First-principles data

cubic USi$_{3}$ (Pm$\bar{3}$m, no. 221); revPBE+D3; lattice constant a: 3.941 Å [lab value: a = 4.035 Å (Cu3Au type)]
cubic Ni$_{2}$NbAl (Fm$\bar{3}$m, no. 225); vdW-DF-cx; lattice constant a: 5.941 Å [lab value: a = 5.974 Å (Cu2MnAl type)]
orthorhombic MgIn$_{2}$S$_{4}$ (Imma, no. 74); revTPSS; lattice constant a: 7.672 Å; lattice constant b: 7.596 Å; lattice constant c: 10.736 Å
cubic Bi$_{12}$GeO$_{20}$ (I23, no. 197); r2SCAN; lattice constant a: 10.197 Å [lab value: a = 10.146 Å (body-centred cubic)]
α-SeO$_{2}$; rev-vdW-DF2; lattice constant a: 8.332 Å; lattice constant c: 5.129 Å [lab value: a = 8.322, c = 5.054 Å (139 K, diffraction)]
bowieite (Rh$_{2}$S$_{3}$); r²SCAN0; lattice constant a: 8.448 Å; lattice constant b: 5.959 Å; lattice constant c: 6.131 Å [lab value: a = 8.462, b = 5.985, c = 6.138 Å (diffraction, on the paper's own axes)]
rock-salt TaC (Fm-3m); PBE; lattice constant a: 4.475 Å [lab value: a = 4.456 Å]
α-Mg$_{3}$Sb$_{2}$; revPBE+D3; lattice constant a: 4.487 Å; lattice constant c: 7.080 Å [lab value: a = 4.563, c = 7.234 Å (300 K, synchrotron powder XRD)]
orthorhombic EuBiW$_{2}$O$_{9}$ (Pnma, no. 62); r2SCAN; lattice constant a: 32.385 Å; lattice constant b: 5.664 Å; lattice constant c: 3.994 Å [lab value: a = 32.295, b = 5.652, c = 3.985 Å (293 K, diffraction, on the paper's own axes)]
rhombohedral CrF$_{3}$ (R$\bar{3}$c, no. 167); HSE06; lattice constant a: 5.117 Å; lattice constant c: 13.191 Å [lab value: a = 4.98, c = 13.22 Å (trigonal)]
tetragonal ZnBr$_{2}$ (I4$_{1}$/acd, no. 142); r2SCAN; lattice constant a: 11.771 Å; lattice constant c: 21.562 Å [lab value: a = 11.389, c = 21.773 Å (diffraction)]
B20 CoSi (P2$_{1}$3, no. 198); PBEsol; lattice constant a: 4.386 Å [lab value: a = 4.447 Å (FeSi type (B20), X-ray diffraction)]
Ru2Ge3 (P-4c2); AM05; lattice constant a: 5.703 Å; lattice constant c: 9.204 Å [lab value: a = 5.67, c = 9.184 Å (diffraction)]
hexagonal Li$_{3}$N (P6/mmm, no. 191); AM05; lattice constant a: 3.621 Å; lattice constant c: 3.858 Å [lab value: a = 3.651, c = 3.872 Å (alpha, hexagonal, 300 K, powder XRD)]
paraelectric CsH$_{2}$PO$_{4}$; PBE+D3; lattice constant a: 4.927 Å; lattice constant b: 6.343 Å; lattice constant c: 7.925 Å; cell angle β: 108.61 degrees [lab value: a = 7.907, b = 6.388, c = 4.888 Å (monoclinic, paraelectric room-temperature phase, 300 K, powder X-ray diffraction, on the paper's own axes)]
monoclinic PbCu$_{2}$O$_{2}$ (C2/c, no. 15); optB86b-vdW; lattice constant a: 8.147 Å; lattice constant b: 8.284 Å; lattice constant c: 6.090 Å; cell angle β: 132.83 degrees [lab value: a = 8.223, b = 8.289, c = 6.015 Å (diffraction, on the paper's own axes)]
L12 TaRh3 (Pm-3m); OFR2; lattice constant a: 3.850 Å [lab value: a = 3.86 Å (L1_2)]
B1 CeS; B3LYP; lattice constant a: 5.881 Å [lab value: a = 5.78 Å (NaCl type)]
h-YMnO$_{3}$ (P6$_{3}$cm, no. 185); r²SCANh; lattice constant a: 6.114 Å; lattice constant c: 11.407 Å [lab value: a = 6.125, c = 11.41 Å (hexagonal)]
PbBrF (P4/nmm); LAK; lattice constant a: 4.261 Å; lattice constant c: 7.789 Å [lab value: a = 4.188, c = 7.605 Å (tetragonal)]
cubic BaSnO$_{3}$ (Pm$\bar{3}$m, no. 221); PBE0; lattice constant a: 4.121 Å [lab value: a = 4.116 Å (cubic)]
hexagonal Bi$_{3}$(TeO$_{6}$)(BO$_{3}$) (P6$_{3}$, no. 173); rev-vdW-DF2; lattice constant a: 8.862 Å; lattice constant c: 5.807 Å [lab value: a = 8.751, c = 5.898 Å (293 K, diffraction)]
tetragonal Ba$_{2}$Cu$_{3}$O$_{4}$Cl$_{2}$ (I4/mmm, no. 139); r²SCANh; lattice constant a: 5.491 Å; lattice constant c: 14.098 Å [lab value: a = 5.519, c = 13.834 Å (single crystal, single-crystal X-ray diffraction)]
V2C (Pbcn); rev-vdW-DF2; lattice constant a: 4.520 Å; lattice constant b: 5.719 Å; lattice constant c: 5.009 Å [lab value: a = 4.57, b = 5.742, c = 5.026 Å (diffraction, on the paper's own axes)]